Calculated properties

trigonal Ta₂Si₃C₅ (P3m1) ([0001] axis strained uniaxially by -2.25%) was studied in rSCAN, where its density of states within about 0.2 eV of the Fermi level equals 0.262 states/eV per atom.

Within optB86b-vdW, rhombohedral SnGeBi₂Se₅ (R3m) is found to have a theoretical band gap of 0.00 eV.

Within SevenNet-0 (machine-learned potential), KNbO3 (Amm2) is found to have a formation energy of -2.48 eV per atom. In experiments on it, the formation enthalpy is -1336 kJ/mol (orthorhombic perovskite, powder, 298 K, oxide melt solution calorimetry with thermochemical cycle).

Within r²SCAN, trigonal BaZrWO₆ (P312) is found to have a volume of 15.9 Å³ per atom.

monoclinic YSi (P2₁/m) was studied in rSCAN, where its density of states within about 0.4 eV of the Fermi level equals 0.503 states/eV per atom.

Sb2Se2Te (R-3m) was studied in rVV10 (remark: without LO-TO splitting), where its highest zone-center phonon equals 177 cm⁻¹.

Ca2ScIO6 (R3) was studied in HSE06, where its density equals 4.372 g/cm³, its mean distance to the nearest neighbour equals 2.067 Å, its lattice constant a equals 5.721 Å, its lattice constant c equals 13.99 Å and its mean distance from the Sc site to its 3 nearest neighbours equals 2.036 Å.

tetragonal CuY₂ScN (P4/mmm) was studied in optB88-vdW, where its density of states within about 0.2 eV of the Fermi level equals 0.682 states/eV per atom.

Within LDA, cubic AlTe (Fm3̄m) is found to have a volume of 23.7 Å³ per atom.

monoclinic WTlOBr₄ (C2/m) (under biaxial strain of +1.6% in the (100) plane) was studied in rVV10, where its lowest optical phonon at the zone centre (negative if imaginary) equals -56.03 cm⁻¹.

Within GGA-PBEsol, orthorhombic TaW₂ (Cmcm) (in the unit cell of TaNb₂) is found to have a density of states within about 0.2 eV of the Fermi level of 0.468 states/eV per atom.

rhombohedral GeSiC₂ (R3m) ([0001] axis strained uniaxially by -1%) was studied in r²SCAN, where its theoretical smallest direct gap equals 2.437 eV.

Within optPBE-vdW, tetragonal LuSc₃In₄ (I4/mmm) is found to have a formation energy of -0.40 eV per atom.

rhombohedral LiNa₂BiBr₆ (R3) was studied in r2SCAN+D3(BJ)-ATM, where its volume equals 30.2 Å³ per atom.

Within PET-OMAD-S (machine-learned potential), tetragonal W₂MoPt (P4/mmm) is found to have a bulk modulus of 303 GPa.

Within r²SCAN, cubic Sc₄PSe₃ (Pm3̄m) (under biaxial strain of -1% in the (111) plane) (remark: without LO-TO splitting) is found to have a highest zone-center phonon of 291 cm⁻¹.

AlSiS3 (C2/m) was studied in rVV10, where its formation energy equals -0.81 eV per atom.

cubic ZrRu₂Ge (Fm3̄m) was studied in LDA, where its volume equals 14.7 Å³ per atom.

Ta2NbSi2 (P4/mbm) was studied in GGA-PBEsol, where its elastic constant C33 equals 311.9 GPa, its elastic constant C44 equals 148.3 GPa, its highest zone-centre vibration of the computed cell equals 471.9 cm⁻¹, its energy of mixing from Nb3Si2 and Ta3Si2 in the P4/mbm structure equals 15.95 meV/atom, its Poisson's ratio (Hill average) equals 0.260 and its longitudinal speed of sound in a polycrystal equals 5.910 km/s.

Within optB88-vdW, monoclinic InGeBi (Cm) is found to have a density of states within about 0.2 eV of the Fermi level of 0.542 states/eV per atom and a mean Fermi velocity of 9.873 10⁵ m/s.

orthorhombic LaNi₂SbAs (Cmcm) was studied in r²SCAN, where its formation energy equals -0.81 eV per atom.

trigonal GaAl₂AsN₂ (P3m1) was studied in PET-OMat-S (machine-learned potential), where its volume equals 14.3 Å³ per atom.

Within GGA-PBEsol, cubic HfCo₂Ga (Fm3̄m) ([111] axis strained uniaxially by -3%) is found to have a volume of 13.0 Å³ per atom.

half-Heusler MnCoTe ([111] axis strained uniaxially by +3%) was studied in r²SCAN, where its volume equals 16.9 Å³ per atom.